Computed values

Calculations on copper(I) oxide (Pn-3m) with rigid-ion Morse (force field) yield a lowest zone-center optical phonon frequency (negative if imaginary) of -32.34 cm⁻¹.
Calculations on AlB2P3 (Imm2) with PET-OMAD-S (machine-learned potential) yield an average volume per atom of 14.1 Å³ per atom.
With PET-OMAD-S (machine-learned potential), we obtain for Ta2AgAl5 (P4/mmm) a Voigt–Reuss–Hill shear modulus of 73.04 GPa, an E_VRH of 185.5 GPa, a stiffness matrix element C11 of 209.1 GPa, a stiffness matrix element C12 of 131.3 GPa, a stiffness matrix element C13 of 80.01 GPa and a stiffness matrix element C33 of 213.2 GPa.
With r²SCAN, we obtain for SrAg2Ge2 (I4/mmm) an average volume per atom of 21.5 Å³ per atom. Experiment gives it a volume of 21.49 Å³/atom (diffraction).
With GGA-PBEsol, we obtain for Sr2HgN2 (I4/mmm) a computed bandgap energy of 0.22 eV.
With PET-OMat-S+D3(BJ) (machine-learned potential), we obtain for sphalerite-type cadmium telluride (-3% [111] uniaxial strain) an average κ_L at 300 K of 4.191 W m⁻¹ K⁻¹, a κ_L (⊥ c, 300 K) of 4.401 W m⁻¹ K⁻¹, a κ_L along the c axis at 300 K of 3.770 W m⁻¹ K⁻¹ and a mean κ_lat of the monoisotopic crystal at T = 300 K of 4.264 W m⁻¹ K⁻¹. Measurements on unstrained CdTe (F-43m) find a thermal conductivity of 6.28 W/(m K), a thermal conductivity of 6.28 W/(m K) (lattice part) and a thermal conductivity of 7.5 W/(m K) (300 K).
Calculations on ZrVC2 (P4/mmm) with GGA-PBEsol yield a direction-averaged ρλ of 10.45 10⁻¹⁶ Ω m², a basal-plane ρλ of 12.53 10⁻¹⁶ Ω m², a ρ_0 × λ (∥ c) of 7.847 10⁻¹⁶ Ω m², a Poisson's ratio (Hill) of 0.215, a polycrystalline P-wave velocity of 8.873 km/s and a transverse elastic wave velocity in the polycrystal of 5.345 km/s.
With GGA-PBEsol, we obtain for AgAl (R-3m) a density of electronic states g(E) within roughly 0.2 eV on either side of the Fermi level of 0.279 states/eV per atom, a Voigt–Reuss–Hill shear modulus of 39.99 GPa, an E_VRH of 106.3 GPa, a stiffness matrix element C11 of 148.9 GPa, a stiffness matrix element C12 of 79.19 GPa and a stiffness matrix element C13 of 72.92 GPa.
Calculations on TcSi (P213) with GGA-PBEsol yield a density of electronic states g(E) within roughly 0.2 eV on either side of the Fermi level of 0.715 states/eV per atom, a Voigt–Reuss–Hill shear modulus of 114.0 GPa, an E_VRH of 296.4 GPa, a stiffness matrix element C11 of 355.2 GPa, a stiffness matrix element C12 of 194.1 GPa and a stiffness matrix element C44 of 143.7 GPa.
With r²SCAN, we obtain for rock-salt titanium nitride an electron-phonon interaction constant lambda of 0.759 and an electronic mean free path at T = 300 K of 3.715 nm.
Calculations on MgAgSn (F-43m) (on the lattice of MgCuSn) with GGA-PBEsol yield a density of electronic states g(E) within roughly 0.2 eV on either side of the Fermi level of 0.314 states/eV per atom and a Fermi velocity averaged over the Fermi surface of 10.88 10⁵ m/s.
Calculations on rock-salt titanium carbide (Fm-3m) (-1% [111] uniaxial strain) with GGA-PBE yield a basal-plane ρλ of 24.86 10⁻¹⁶ Ω m², a ρ_0 × λ (∥ c) of 21.16 10⁻¹⁶ Ω m², a strain-induced change in total energy of 1.322 meV/atom and a uniaxial stress (tension positive) of -4.007 GPa.
With DFT-LDA, we obtain for Li (Im-3m) (-1.6% biaxial strain in the (001) plane) a density of electronic states g(E) within roughly 0.2 eV on either side of the Fermi level of 0.480 states/eV per atom, a Fermi velocity averaged over the Fermi surface of 8.194 10⁵ m/s, a directionally averaged bare plasma frequency of 6.834 eV, a bare in-plane plasma frequency ω_p,ab of 6.856 eV, an unscreened plasma frequency along c of 6.792 eV and a direction-averaged ρλ of 8.997 10⁻¹⁶ Ω m². Experiment gives unstrained Li (Im-3m) a plasma energy of 6.4 eV (by fitting optical data) and a plasma energy of 6.4 eV (Drude fit to optical data).
Calculations on monoclinic zirconium dioxide (at 6 GPa) with HSE06@PBE yield a computed bandgap energy of 5.88 eV. In experiments on ZrO2 (P21/c) at ambient pressure, the band gap is 5.5 eV.
With DFT-LDA, we obtain for lanthanum fluorosulfide (P4/nmm) (biaxial ε_∥ = -1.5%, (001) plane) an average volume per atom of 17.9 Å³ per atom. As measured, unstrained LaSF (P4/nmm) has a volume of 18.96 Å³/atom (diffraction).
Calculations on GaBP2 (R3m) (+3.6% shear, axes [0001] and [1-100]) with HSE06@PBE yield a computed bandgap energy of 0.86 eV.
Calculations on LuTi3N4 (Pm-3m) with PW91 yield a density of electronic states g(E) within roughly 0.4 eV on either side of the Fermi level of 0.382 states/eV per atom.
Calculations on AlBP2 (P-4m2) (-1% [100] uniaxial strain) with GGA-PBEsol yield a Voigt–Reuss–Hill shear modulus of 75.08 GPa, an E_VRH of 185.9 GPa, a strain-induced change in total energy of 1.090 meV/atom, a uniaxial stress (tension positive) of -2.072 GPa and a Poisson's ratio (Hill) of 0.238.
Calculations on TlYS2 (R-3m) with GGA-PBEsol yield a compression modulus of 52 GPa.
With GGA-PBEsol, we obtain for 6H-silicon carbide a polycrystalline P-wave velocity of 12.09 km/s, a transverse elastic wave velocity in the polycrystal of 7.615 km/s and a Debye temperature from elastic wave velocities of 1145 K. Experimentally, SiC (P63mc) has a longitudinal speed of sound of 13300 m/s (6H, 300 K, ultrasonic resonance) and a Debye temperature of 1200 K (6H, 300 K). Experimentally, SiC (phase not stated) has a transverse speed of sound of 7.27 km/s.
With GGA-PBEsol, we obtain for Al3P2Sb (Imm2) an average volume per atom of 23.0 Å³ per atom.
With MACE-MPA-0 (machine-learned potential), we obtain for AlB2-type yttrium diboride (P6/mmm) (-1% [11-20] uniaxial strain) a strain-induced change in total energy of 1.311 meV/atom and a uniaxial stress (tension positive) of -3.531 GPa.
With PET-OMat-S (machine-learned potential), we obtain for ZrW3Al2C2 (P3m1) a compression modulus of 179 GPa.
With GGA-PBEsol, we obtain for SrCaMg4Sb4 (C2/m) (remark: doubtful) a low-frequency dielectric constant of 16.6.